Computed values

According to HSEsol, Ca$_{Mo}$ in wolframite-type NiMoO$_4$ (on 1 of 4 sublattice sites) (remark: not the ground state) has a theoretical widest gap near the Fermi level of 1.471 eV, a theoretical gap between filled and empty levels of 1.471 eV, a net spin moment of the cell of 4 μB and a largest spin moment on one atom of 1.014 μB. When undoped NiMoO4 (P2/c) is measured, the band gap is 1.7 eV (polycrystal, 295 K, optical reflectance edge).

According to HSE06, orthorhombic C3 Si2 Ti1 (space group Imm2, #44) has a theoretical widest gap near the Fermi level of 1.840 eV and a theoretical gap between filled and empty levels of 1.840 eV.

According to r2SCAN, Cl substituting for S in a sheet of SrS2O6 (25% Cl) (remark: doubtful) has a theoretical widest gap near the Fermi level of 2.607 eV.

According to CAM-B3LYP, davemaoite (CaSiO$_3$) (space group Pm$\bar{3}$m, #221) has a theoretical widest gap near the Fermi level of 9.230 eV and a theoretical gap between filled and empty levels of 9.230 eV.